Computed values

orthorhombic TlAgSe (Pnma, orthorhombic) by DFT (r2SCAN) → volume per atom 24.8 Å³ per atom; vs lab value: volume = 25.11 Å³/atom (diffraction)
hexagonal AlAu2Zn (P6_3/mmc, hexagonal) by hybrid DFT (HSE06) → volume per atom 17.2 Å³ per atom
triclinic ordered TcAs1.5P2.5 (P1, triclinic) by vdW-DF-cx (remark: doubtful: it includes the strain energy of another functional's geometry) → formation energy from the elements -0.23 eV per atom
monoclinic Ga3InBNP4 (Cm, monoclinic) by DFT (PBEsol) → energy relative to the composition-weighted average of Ga4BNP4 and In4BNP4 in their Cm forms 15.10 meV atom⁻¹
SeO2 (P42/mbc) by rVV10 → theoretical Eg 3.14 eV
CaMg2N2 (P-3m1), -2.25% uniaxial strain along [0001] by DFT (r2SCAN) → theoretical Eg 2.84 eV; vs lab value: unstrained CaMg2N2 (trigonal P-3m1): band gap = 3.2 eV (powder, 300 K, diffuse reflectance)
Ag2SbAlSe4 (I-4) by PET-OMat-S (machine-learned potential) → lowest zone-center optical phonon frequency (negative if imaginary) 18.00 1/cm
rhombohedral AuNa3Se2 (R-3c, rhombohedral) by BLYP → theoretical Eg 1.97 eV
orthorhombic barium disilicide (Pnma, orthorhombic), +1.6% biaxial strain in (010), no Poisson relaxation by MACE-MPA-0 (machine-learned potential) → strain-induced change in total energy 3.592 meV atom⁻¹, mean biaxial stress (tension positive) 1.177 GPa
orthorhombic Be2CdSTe2 (C222, orthorhombic) by PET-OMAD-S (machine-learned potential) (remark: without LO-TO splitting) → ω_max(Γ) 477 1/cm
rhombohedral AlGa2B2P5 (R3m, rhombohedral) by r²SCAN+rVV10+SOC → formation energy from the elements -0.31 eV per atom
CuRh3Al4 (Im-3m) by DFT (r2SCAN) → mass per unit volume 7.555 g/cm3, mean NN distance 2.578 angstrom, a-axis length 5.954 angstrom, average nearest-neighbor distance around Rh (CN = 8) 2.578 angstrom, average nearest-neighbor distance around Cu (CN = 8) 2.578 angstrom
Ta4Au (Fmmm), -2% biaxial strain in the (010) plane by DFT (r2SCAN) → distance from Ta to its farthest first-shell neighbor 3.363 angstrom, strain perpendicular to the (010) plane 2.119 %
monoclinic BiLu2SbO8 (C2, monoclinic) by DFT (PBEsol) (remark: doubtful) → average ε∞ 5.795, mean long-wavelength refractive index 2.407
rhombohedral PbHgF6 (R-3, rhombohedral) by PBE0 (remark: doubtful: it relaxed to a cell whose proportions differ from the given one's by over 8%; without LO-TO splitting) → ω_max(Γ) 556 1/cm
SrZrV2O8 (P-3m1) by DFT (r2SCAN) (remark: doubtful: two programs disagree under PBEsol) → direction-averaged hole mass mh (harmonic mean) 2.021 m₀